Calculations on cubic Co$_{2}$CrSi (space group No. 225) with HSE06 yield a calculated bandgap of 0.00 eV. Calculations on orthorhombic Cs$_{2}$UAs$_{2}$O$_{9}$ (space group No. 59) with r²SCAN yield a calculated bandgap of 2.79 eV. Calculations on rhombohedral Ta$_{2}$CAs (space group No. 160) with r²SCAN yield a calculated bandgap of 0.00 eV. With HSE06, we obtain for monoclinic Tl$_{2}$F$_{5}$ (space group No. 15) a calculated bandgap of 0.00 eV. With r²SCAN, we obtain for Sc2MgRh (space group Immm) a calculated bandgap of 0.00 eV. Calculations on rhombohedral Rb$_{3}$Sr$_{3}$IO$_{8}$ (space group No. 166) with r²SCAN yield a calculated bandgap of 0.80 eV. With HSE06, we obtain for tetragonal CoPd$_{5}$P (space group No. 123) a calculated bandgap of 0.00 eV. Calculations on potassium sodalite (K$_{4}$Al$_{3}$Si$_{3}$O$_{12}$Cl) with r²SCAN yield a calculated bandgap of 5.20 eV. With r²SCAN+U+rVV10, we obtain for trigonal Mn$_{2}$PdO$_{6}$ (space group No. 162) a calculated bandgap of 1.98 eV. Calculations on monoclinic C$_{7}$H$_{13}$BCl$_{3}$NTi (space group No. 4) with HSE06 yield a calculated bandgap of 2.99 eV. Calculations on orthorhombic yttrium indium oxide (space group No. 62) with GW (G0W0@r²SCAN) yield a calculated bandgap of 4.74 eV. In the lab, YInO3 (P63cm) shows a band gap of 3.8 eV (powder, diffuse reflectance edge). Calculations on LiCdAsS4 (space group I-4) with HSE06 yield a calculated bandgap of 3.22 eV. Calculations on CoTiNbO6 (space group P42nm) with HSE06 yield a calculated bandgap of 2.64 eV. With r²SCAN, we obtain for tetragonal CaRhIn$_{5}$ (space group No. 123) a calculated bandgap of 0.00 eV. Calculations on tetragonal La$_{4}$YBi$_{5}$ (space group No. 87) with HSE06 yield a calculated bandgap of 0.00 eV. With HSE06, we obtain for orthorhombic NaAgHgBr$_{4}$ (space group No. 74) a calculated bandgap of 1.96 eV.